1. Hf3Si (P42/n): r2SCAN volume 20 Å³/atom
2. Nb<sub>4</sub>B<sub>3</sub>C<sub>2</sub> (Cmcm): r2SCAN volume 11 Å³/atom [experiment: volume = 10.55 Å³/atom (diffraction)]
3. Ba<sub>16</sub>TaP<sub>7</sub>O<sub>24</sub>N<sub>8</sub> (Cm): r2SCANh volume 16 Å³/atom
4. Ba<sub>4</sub>P<sub>2</sub>O (Cmce): r2SCAN+rVV10 volume 31 Å³/atom
5. MgTiN<sub>2</sub> (R-3m): optB86b-vdW volume 10 Å³/atom
6. LaFeNi8Ge4 (Fmm2): r2SCAN volume 13 Å³/atom
7. weberite-type Dy<sub>3</sub>TaO<sub>7</sub> (C222<sub>1</sub>): r2SCAN volume 13 Å³/atom
8. Al<sub>8</sub>Sn (I4/mmm): r2SCAN volume 17 Å³/atom
9. Sc<sub>2</sub>GeTe (R-3m): r2SCAN volume 23 Å³/atom
10. ZnTe (F-43m): r2SCAN volume 29 Å³/atom [experiment: volume = 28.08 Å³/atom (diffraction)]
11. SrLa<sub>2</sub>Te<sub>4</sub> (I-42d): r2SCAN volume 34 Å³/atom
12. Bi<sub>3</sub>MnNb<sub>12</sub>O<sub>36</sub> (P1): r2SCAN volume 13 Å³/atom
13. Ho3ONSe2 (C2/m): r2SCAN volume 20 Å³/atom
14. CdBiSb (C2/m): r2SCAN+rVV10 volume 30 Å³/atom
15. CaCuGe<sub>2</sub> (Cmcm): r2SCAN volume 19 Å³/atom
16. Ti<sub>3</sub>MoIr<sub>2</sub> (P-3m1): r2SCAN volume 15 Å³/atom